As4SO2Se3, sheet
functional: PBE
remark: doubtful
VBM depth below vacuum: 5.19 eV

In3PAsSb (Imm2), (100) surface, 4.4 Å film
functional: PBE
VBM depth below vacuum: 4.76 eV

LaTaO4 (I-4m2), (100) surface, 8.0 Å film
functional: PBE
VBM depth below vacuum: 5.77 eV

In2GaAlN4 (P3m1), (11-20) surface, 5.1 Å film
functional: HSE06@PBE
VBM depth below vacuum: 6.04 eV

AsGeSe, neutral missing Ge atom (site 1 of 2) in a sheet, 24-atom simulation cell
functional: r2SCAN
VBM depth below vacuum: 5.21 eV

AlBN$_{2}$(11$\bar{2}$0) slab (P3m1, trigonal), 5.7 Å thick film
functional: LDA
VBM depth below vacuum: 5.38 eV

YTaO4 (P2/c), (010) surface, 10.7 Å film
functional: LDA
VBM depth below vacuum: 7.90 eV

α-thorium(IV) silicate(100) slab, 10.7 Å thick film
functional: LDA
VBM depth below vacuum: 7.16 eV

GaInAlN3 (C2/m), (100) surface, 7.5 Å film
functional: PBEsol
VBM depth below vacuum: 6.32 eV

Bi$_{2}$Sb$_{4}$Te$_{9}$, 2D form
functional: r2SCAN
VBM depth below vacuum: 5.27 eV

C$_{2}$SiTa(11$\bar{2}$0) slab (R3m, rhombohedral), 6.4 Å thick film
functional: PBE
VBM depth below vacuum: 4.24 eV

ordered Ge$_{0.75}$Si$_{0.25}$(11$\bar{2}$0) slab (P3m1, trigonal), H-terminated 8.0 Å slab
functional: r2SCAN
VBM depth below vacuum: 4.89 eV

mercury(II) selenide, slab model of the (110) surface, roughly 9 Å in thickness, outermost Se sites occupied by Te
functional: PBEsol
VBM depth below vacuum: 4.79 eV

disodium telluride, slab model of the (110) surface, roughly 8 Å in thickness, outermost Na sites occupied by Ag
functional: r2SCAN
VBM depth below vacuum: 5.48 eV

SnPtS4 (C2/m), sheet, 1 layer
functional: PBE+D3(BJ)
VBM depth below vacuum: 6.09 eV

scandium indium nitride Sc$_{5}$InN$_{6}$ (C2/m, monoclinic), (100) face, 9.5 Å thick film
functional: PBEsol
VBM depth below vacuum: 3.55 eV

titanium orthosilicate(100) slab (Cmmm, orthorhombic), 9.4 Å thick film
functional: LDA
VBM depth below vacuum: 7.82 eV

ordered In$_{0.4}$Ga$_{0.4}$Al$_{0.2}$Sb(11$\bar{2}$0) slab (R3m, rhombohedral), 6.8 Å thick film
functional: HSE06
VBM depth below vacuum: 5.01 eV

HfSnS2Se2 (P2/m), sheet, 2 layers
functional: r²SCAN+D3(BJ)
VBM depth below vacuum: 6.41 eV

ordered In$_{0.5}$Ga$_{0.5}$S$_{0.5}$Se$_{0.5}$ (R3m, rhombohedral), 2D form, N = 2 layers
functional: r²SCAN+D4
remark: doubtful
VBM depth below vacuum: 5.56 eV

zinc-blende gallium monophosphide(110) slab, 3.9 Å thick film
functional: PBE
VBM depth below vacuum: 5.59 eV
lab value: ionisation energy = 6.01 eV ((110) face)

ordered In$_{0.5}$Ga$_{0.5}$S (R3m, rhombohedral), 2D form, N = 4 layers
functional: r²SCAN+rVV10
remark: doubtful
VBM depth below vacuum: 6.57 eV

rock-salt lead monotelluride(110) slab (Fm$\bar{3}$m, cubic), 11.5 Å thick film
functional: HSE06
VBM depth below vacuum: 4.70 eV
lab value: PbTe (Fm-3m): ionisation energy = 5 eV (sum of gap and electron affinity)

BeTe (F-43m), (110) surface, 13.9 Å film
functional: r²SCAN+D4
VBM depth below vacuum: 5.47 eV

ordered InTe$_{0.5}$Se$_{0.25}$S$_{0.25}$, 2D form
functional: PBEsol
VBM depth below vacuum: 5.64 eV

Al$_{2}$In$_{2}$OS$_{5}$(100) slab (C2, monoclinic), 4.5 Å thick film
functional: PBE
VBM depth below vacuum: 5.89 eV

indium pyrosilicate(110) slab (C2/m, monoclinic), 15.6 Å thick film
functional: PBEsol
VBM depth below vacuum: 7.31 eV

Cd2HgSTe2 (Imm2), (010) surface, 4.5 Å film
functional: PBEsol
VBM depth below vacuum: 5.20 eV

RbLiF2 (C2/c), (001) surface, 7.7 Å film
functional: PBEsol
VBM depth below vacuum: 6.07 eV

SnSSe (P21/m), sheet, 3 layers
functional: HSE06@PBE
VBM depth below vacuum: 6.47 eV

MoWSe4 (C2/m), sheet, 2 layers
functional: PBE+D3(BJ)
VBM depth below vacuum: 4.99 eV

ordered AgCl$_{0.6}$Br$_{0.4}$(100) slab (Immm, orthorhombic), 3.9 Å thick film
functional: PBEsol
VBM depth below vacuum: 6.27 eV